{"formula": "CaB6", "sg": "Pm-3m", "xc": "HSEsol", "calculated minimum vertical gap between the valence and conduction bands [eV]": 0.33, "measured": "band gap = 1.15 eV (cubic hexaboride, single crystal, ARPES combined with RIXS and x-ray absorption)"}
{"formula": "chalcopyrite silver indium selenide", "sg": "I4̄2d", "xc": "DFT-HSE06", "calculated minimum vertical gap between the valence and conduction bands [eV]": 0.96, "measured": "band gap = 1.23 eV (approximate value)"}
{"formula": "Bi₄GeTe₇", "sg": "P3̄m1", "case": "geometry from r2SCAN plus rVV10 nonlocal correlation", "xc": "r2SCANh", "calculated minimum vertical gap between the valence and conduction bands [eV]": 1.12, "measured": "band gap = 0.21 eV (powder, temperature dependence of resistivity in the intrinsic region)"}
{"formula": "marcasite-type ruthenium diantimonide", "case": "based on the r2SCAN crystal structure", "xc": "PBE0", "calculated minimum vertical gap between the valence and conduction bands [eV]": 1.52, "measured": "smallest direct gap = 0.79 eV (orthorhombic marcasite-type, single crystal, along c, infrared reflectivity)"}